| formula | space group | case | theory | remark | result | measured |
|---|---|---|---|---|---|---|
| (100)-oriented WGeSi surface | No. 107 | 6.5 Å film | DFT (PBE) | - | computed band gap E<sub>g</sub> 0.00 eV | - |
| orthorhombic CsPbBr3 | Pnma | - | DFT (PBEsol) | - | cell volume per atom 36.7 Å3/atom | volume 39.66 Å³/atom (293 K, diffraction) |
| C | Fd-3m | (110) surface, 6.3 Å film, hydrogen-capped | RPBE | - | ionization energy 3.39 eV | - |
| ordered In<sub>0.5</sub>Ga<sub>0.5</sub>S<sub>0.5</sub>Se<sub>0.5</sub> | No. 156 | Se<sub>S</sub><sup>0</sup> (site 4 of 4), 48-atom cell, from the pure elements | r2SCAN+rVV10 | doubtful: it includes the strain energy of another functional's geometry | formation enthalpy 0.11 eV | - |
| TiCoNiSi6 | I4mm | - | DFT (PBE) | doubtful: it includes the strain energy of another functional's geometry | formation enthalpy -0.37 eV/atom | - |
| ordered GeTe<sub>0.5</sub>Se<sub>0.5</sub> | No. 26 | atomically thin sheet, 1 layer | PBE0@PBE | - | computed band gap E<sub>g</sub> 1.80 eV | - |
| ScB<sub>2</sub> | - | slab cut parallel to the (11-20) plane, about 8 Å thick, with Zr for the outermost Sc | DFT (PBE) | - | mean density of states in a window of roughly ±0.2 eV centred on E<sub>F</sub> 0.464 states/eV per atom | - |
| ScAl3C3 | P63/mmc | neutral C vacancy (3-fold site), 56-atom cell, from the pure elements | DFT (PBE) | doubtful | formation enthalpy 1.61 eV | - |
| ordered W<sub>0.75</sub>Mo<sub>0.25</sub>Se<sub>2</sub> | No. 25 | Te<sub>Se</sub> (site 2 of 4), 1 in 16 | optB88-vdW | - | computed largest spacing between adjacent energy levels near the Fermi level 0.763 eV; computed ε(lowest unoccupied) − ε(highest occupied) 0.763 eV | - |
| ordered PbSnSTe<sub>0.75</sub>Se<sub>0.25</sub> | No. 139 | - | PET-OMAD-S (machine-learned potential) | - | cell volume per atom 28.1 Å3/atom | - |
| HfZrTiN<sub>3</sub> | No. 5 | O<sub>N</sub> (site 2 of 3), 1 in 15 | DFT (PBEsol) | - | mean density of states in a window of roughly ±0.4 eV centred on E<sub>F</sub> 0.381 states/eV per atom | - |
| ordered W<sub>0.5</sub>Mo<sub>0.5</sub>Te<sub>1.5</sub>S<sub>0.5</sub> | - | atomically thin sheet | HSE06 hybrid DFT | - | computed band gap E<sub>g</sub> 0.00 eV | - |
| (11-20)-oriented Zr<sub>2</sub>CS MAX phase surface | - | 6.8 Å film | r2SCAN meta-GGA | doubtful: it includes the strain energy of another functional's geometry | surface energy γ 2.37 J/m2 | - |
| ordered Sn<sub>0.5</sub>Ge<sub>0.5</sub>S<sub>2</sub> | - | v<sub>Ge</sub><sup>0</sup> in a sheet, 24-atom cell | HSE06@PBE | - | ionization energy 6.73 eV | - |
| (11-20)-oriented CsLuS<sub>2</sub> surface | No. 194 | 5.9 Å film | HSE06@PBE | - | computed band gap E<sub>g</sub> 2.94 eV | - |
| RhPtO4 | Cmmm | - | DFT-LDA | - | mean density of states in a window of roughly ±0.4 eV centred on E<sub>F</sub> 0.631 states/eV per atom | - |